First-principles data

1. cristobalite-type AsBO4: PET-OMat-S (machine-learned potential) G_Hill 43.42 GPa, isotropic Young's modulus in the Voigt–Reuss–Hill (VRH) scheme 102.1 GPa, C11 113.6 GPa, C12 -11.00 GPa, C13 44.04 GPa, C33 108.8 GPa
2. Cd2MgO4Sn (P4mm): HSE03 theoretical minimum direct band gap 1.492 eV
3. ordered Sr0.5Ca0.5TiO3 (P4/mmm): PBEsol+U average electron effective mass 0.58 m_0
4. CHf4N3 (C2/m), +1.5% (001) biaxial strain: optB88-vdW electronic density of states near the Fermi level (within about 0.2 eV) 0.275 states/eV per atom
5. fcc Cu, at a pressure of 6 GPa: MACE-MPA-0 (machine-learned potential) V/N 11.6 A^3/atom [measured: Cu (Fm-3m) at ambient pressure: volume 11.79 Å³/atom (293 K, diffraction)]
6. Al6C5 (C2/m): DFT (PBEsol) electronic density of states near the Fermi level (within about 0.4 eV) 0.355 states/eV per atom
7. GeSb2Se4 (I-4m2): AM05 formation enthalpy -0.18 eV atom⁻¹
8. Sr2GdSb2As2 (Fdd2): PBE+U V/N 30.2 A^3/atom
9. ordered Ge1.5Si1.5N4 (Cc): DFT (PBEsol) (remark: doubtful) direction-averaged hole mass m_h (harmonic mean) 1.293 m_0
10. Sr2CaGa3Sn3H3 (R3): DFT (PBE) theoretical band gap 0.33 eV
11. graphite (C) (P63/mmc): rev-vdW-DF2 V/N 8.7 A^3/atom [measured: volume 8.82 Å³/atom (diffraction)]
12. Bi2Sb4Se3Te6, sheet, +2% biaxial strain in its plane: DFT (PBE) E(ε) − E(0) 5.402 meV atom⁻¹, mean in-plane 2D stress (positive = tensile) 1.434 N/m
13. ordered Si1.5Ge0.5C (P3m1): MACE-MPA-0 (machine-learned potential) softest optical mode frequency at q = 0 (negative if unstable) 40.99 1/cm
14. gamma-CuBr (F-43m), +1% biaxial strain in the (001) plane: rev-vdW-DF2 theoretical minimum direct band gap 0.195 eV [measured: unstrained CuBr (zinc blende, F-43m): band gap 3.07 eV (0 K, direct)]
15. S6Se2Sn3Ti (Cm), +2.4% (001) biaxial strain: DFT (PBEsol) V/N 24.0 A^3/atom
16. AuCl (P42/ncm): PET-MAD-S 1.6+D3(BJ) (machine-learned potential) bulk modulus K 15 GPa
17. MoReS2Se2 (P-6m2): PBE+D3(BJ) formation enthalpy -0.56 eV atom⁻¹
18. ordered AlAs0.5P0.5 (P-4m2), uniaxially strained by -1.5% along [001]: PBE+D3(BJ) softest optical mode frequency at q = 0 (negative if unstable) 114.2 1/cm, mean clamped-ion dielectric constant 8.685
19. GeN4SiSn (Cm): GLLB-SC theoretical band gap 2.37 eV
20. CaP2Pd2 (I4/mmm): MACE-MPA-0 (machine-learned potential) V/N 17.0 A^3/atom
21. O5SbTa (Cmcm): SevenNet-l3i5 (machine-learned potential) V/N 14.1 A^3/atom
22. rhombohedral Br3Cr, uniaxially strained by -1.5% along [1-100]: rev-vdW-DF2 average strain perpendicular to the loading direction 0.331 %
23. Sr2TiSnO6 (P4/mmm): PBE+U theoretical minimum direct band gap 2.757 eV
24. Al3As2Sb (P3m1), -0.75% uniaxial strain along [0001]: PET-MAD-S 1.6 (machine-learned potential) E(ε) − E(0) 0.518 meV atom⁻¹, σ_uniaxial (tensile > 0) -0.870 GPa